Computed values

crystal, space group, system, experiment, theory, remark, theoretical minimum vertical band gap [eV]
hexagonal SnC, "P6₃mc, No. 186", -, -, GW (G0W0@PBEsol), -, 1.410
CdI2-type MgI₂, -, under biaxial strain of -1.2% in the (0001) plane, -, GW (G0W0@PBE), -, 5.354
trigonal HfZrS₃Se, "P3m1, No. 156", uniaxial strain ε = +1% along [0001], -, HSE06@PBE, -, 2.284
rhombohedral YAlSe₃, "R32, No. 155", under biaxial strain of -2% in the (0001) plane, -, DFT (PBEsol), -, 1.131
baddeleyite-type TaNO, -, under biaxial strain of -4.5% in the (001) plane, "unstrained TaNO (P21/c): smallest direct gap = 2.67 eV (powder, optical)", DFT (PBEsol), -, 1.627
rhombohedral Bi₂SSeTe, "R3m, No. 160", -, -, PBE+D3(BJ), -, 0.218
monoclinic SnSiO₄, "P2, No. 3", under biaxial strain of +2.4% in the (100) plane, -, HSE06@PBE, -, 3.974
trigonal Ga₂AlP₃, "P3m1, No. 156", -, -, B3LYP, -, 3.208
cubic K₃As, "Fm-3m, No. 225", under biaxial strain of +2% in the (110) plane, -, GW (G0W0@PBEsol), -, 1.142
orthorhombic WMo₂Si₆, "C222, No. 21", uniaxial strain ε = -0.8% along [001], -, PBE0, -, 1.721
rhombohedral ScBiAl₂O₆, "R3, No. 146", under biaxial strain of +3% in the (0001) plane, -, r2SCAN meta-GGA, -, 3.308
tetragonal MoWO₆, "P4mm, No. 99", uniaxial strain ε = -2.4% along [110], -, HSE06@PBE, "doubtful: the cells may differ in a second way, such as a distortion that only some of them made, so their differences needn't come from the stated change", 1.305